## La₂CuSbS₅ (Ima2, orthorhombic)
r²SCAN+SOC results
r2SCAN-calculated gap including spin-orbit effects: 1.71 eV
experiment: band gap 2.06 eV